We ran DFT-LDA on rhombohedral GeSb2S4 in R-3m, #166 and found that its V/N is 21 A^3/atom. When marcasite-type RuP2 in Pnnm (-3% biaxial strain in the (100) plane) is calculated with r²SCAN, the theoretical Eg (direct) is 1.127 eV. When monoclinic InGaAlN3 in Cm, #8 (Cm order with 57% unlike pairs) is calculated with GGA-PBE, the theoretical VBM–CBM gap is 1.3 eV. We ran MACE-MPA-0 (machine-learned potential) on orthorhombic PZT 50/50 in Pmm2, #25 (remark: doubtful: it relaxed to a cell whose proportions differ from the given one's by over 8%; without LO-TO splitting) and found that its highest optical phonon frequency at Γ is 739 1/cm. We ran GGA-PBEsol on rhombohedral PbVN2 in R-3m, #166 (at 8 GPa) and found that its average band velocity magnitude at EF is 4.182 10⁵ m/s. We ran PET-OMAD-S (machine-learned potential) on rhombohedral Co4GeSi3 in R3, #146 (-1.5% biaxial strain in the (0001) plane) and found that its V/N is 11 A^3/atom. When MnCoNi2 in Pmmm (+0.5% biaxial strain in the (010) plane) is calculated with GGA-PBEsol, the V/N is 11 A^3/atom. When brannerite-type zinc metavanadate (at 8 GPa) is calculated with GGA-PBEsol, the theoretical VBM–CBM gap is 2.0 eV. Experiment gives ZnV2O6 (C2/m) at ambient pressure a band gap of 2.09 eV (powder, diffuse reflectance). When tetragonal Fe5Co4Ni in P4/mmm, #123 (-0.5% biaxial strain in the (001) plane) is calculated with GGA-PBEsol, the electronic density of states near the Fermi level (within about 0.2 eV) is 0.957 states/eV per atom, the electron spin polarization in an energy window around EF is -69.64 %, the highest spin moment of any atom is 2.712 μ_B, the strain energy is 0.324 meV atom⁻¹ and the half-trace of the in-plane stress tensor (compression negative) is -0.808 GPa. We ran HSE on a freestanding sheet of SnSiSSe3 (remark: doubtful) and found that its valence band maximum below the vacuum level is 6.4 eV. When monoclinic SnPbSSe in Pm, #6 is calculated with r²SCAN (remark: doubtful: it includes the strain energy of another functional's geometry), the enthalpy of formation is -0.6 eV per atom. We ran GGA-PBEsol on rhombohedral La2PbZrO6 in R-3, #148 (remark: doubtful) and found that its electron effective mass m* is 1.98 m₀. We ran SevenNet-0 (machine-learned potential) on tetragonal AgNaO in P4/mmm, #123 and found that its B0 is 51 GPa. When rhombohedral Nb2CN in R-3m, #166 (-0.8% uniaxial strain along [0001]) is calculated with PET-MAD-S 1.6 (machine-learned potential), the strain energy is 0.536 meV atom⁻¹ and the σ_uniaxial (tensile > 0) is -1.987 GPa. We ran AM05 on Ba2FeNbO6 in P4/mmm (-3% biaxial strain in the (110) plane, other dimensions held) (remark: not the ground state) and found that its net spin moment is 0.4 μB/atom. We ran PET-OMat-S (machine-learned potential) on CdZn2O3 in P63mc and found that its shear modulus (VRH average) is 33.15 GPa, its Young's modulus E in the Hill approximation is 90.48 GPa, its second-order elastic constant C11 is 151.6 GPa, its second-order elastic constant C12 is 85.30 GPa, its second-order elastic constant C13 is 86.31 GPa and its second-order elastic constant C33 is 188.4 GPa. When MoZr2N3 in P-3m1 is calculated with PBE+rVV10L, the V/N is 11 A^3/atom. When orthorhombic Nb2S5 in Pmm2, #25 is calculated with GGA-PBE, the electronic density of states near the Fermi level (within about 0.4 eV) is 0.396 states/eV per atom. When monoclinic GdGa2AlO6 in Cm, #8 is calculated with MACE-MPA-0 (machine-learned potential), the V/N is 12 A^3/atom. We ran PET-OMat-S (machine-learned potential) on rhombohedral TiMo in R-3m, #166 and found that its ΔE relative to C2/m is 99.12 meV atom⁻¹. When chalcopyrite-type zinc tin phosphide (+3% uniaxial strain along [001]) is calculated with PBE+D3(BJ), the strain energy is 4.655 meV atom⁻¹ and the σ_uniaxial (tensile > 0) is 2.288 GPa. When trigonal stannic oxide in P-3m1, #164 is calculated with SCAN, the theoretical Eg (direct) is 2.301 eV. Experimentally, SnO2 (rutile, P42/mnm) has a band gap of 3.5 eV. We ran r²SCAN on hexagonal Zr5CuSn3 in P63/mcm, #193 and found that its enthalpy of formation is -0.6 eV per atom. When orthorhombic hafnia in Pca21, #29 (-1% biaxial strain in the (001) plane) is calculated with GGA-PBEsol, the theoretical VBM–CBM gap is 4.3 eV. In experiments on unstrained HfO2 (phase not stated), the band gap is 5.6 eV.